Relaxed structures from a DFT study of Bi on La's site in La2O3 (Ia-3)

They can include metastable forms and reference structures, such as a clean host or a free molecule. Learned potentials proposed many of the starting structures, and made any amorphous part.

A periodic cell (BiLa31O48, charge -1, atomic moments summing to 0.7 μB), relaxed in r2SCAN:
80
Lattice="0 0 -11.3787 0 11.3787 0 11.3787 0 0" pbc="T T T"
La 2.846 8.853 -11.37
O 4.101 1.466 -10.228
O 7.257 4.24 -10.22
O 1.583 7.125 -10.221
O 9.736 9.891 -10.101
O 10.091 1.643 -9.889
O 1.149 4.109 -9.919
O 6.845 7.286 -9.922
O 4.538 9.805 -9.912
O 7.116 1.164 -9.796
O 4.217 4.528 -9.798
O 9.904 6.841 -9.805
O 1.486 10.101 -9.746
La 5.677 2.842 -8.87
La 11.364 8.533 -8.854
La 3.136 0.003 -8.561
La 8.847 0.016 -8.532
La 2.508 5.683 -8.542
La 8.199 5.693 -8.544
La 11.374 2.823 -8.241
La 5.684 8.543 -8.207
O 1.459 1.156 -7.275
O 9.914 4.533 -7.284
O 4.225 6.85 -7.278
O 7.138 10.219 -7.265
O 4.52 1.587 -7.161
O 6.842 4.108 -7.152
O 1.159 7.265 -7.145
O 10.213 9.795 -7.126
O 1.581 4.224 -6.857
O 4.093 9.922 -6.852
O 9.798 1.473 -6.838
O 7.271 7.154 -6.85
La 5.686 0.004 -5.692
La 11.374 0.003 -5.692
La 2.835 2.515 -5.7
La 8.535 3.179 -5.693
La 5.685 5.694 -5.692
La 11.375 5.693 -5.692
La 2.834 8.207 -5.691
La 8.536 8.871 -5.684
O 7.278 1.463 -4.532
O 4.101 4.232 -4.535
O 9.79 7.162 -4.526
O 1.573 9.912 -4.543
O 1.158 1.59 -4.259
O 10.211 4.121 -4.239
O 4.527 7.279 -4.232
O 6.85 9.797 -4.224
O 4.233 1.165 -4.12
O 7.146 4.536 -4.106
O 1.456 6.854 -4.099
O 9.912 10.228 -4.108
La 5.686 2.842 -3.178
La 11.373 8.563 -3.144
La 2.524 11.373 -2.853
La 8.233 0.002 -2.823
La 3.17 5.69 -2.842
La 8.863 5.701 -2.841
La 0.007 2.853 -2.531
La 5.693 8.543 -2.515
O 9.883 1.284 -1.642
O 1.465 4.546 -1.579
O 7.153 6.858 -1.587
O 4.25 10.219 -1.591
O 6.832 1.58 -1.473
O 4.525 4.101 -1.462
O 10.221 7.276 -1.466
O 1.275 9.747 -1.491
O 1.633 1.493 -1.284
O 9.787 4.259 -1.165
O 4.112 7.145 -1.167
O 7.268 9.919 -1.157
La 5.684 0.004 -0.005
Bi 11.376 0 -0.007
La 8.525 2.531 -0.013
La 2.815 3.144 -0.002
La 5.685 5.694 -0.003
La 11.372 5.692 -0.003
La 8.554 8.241 -0.004
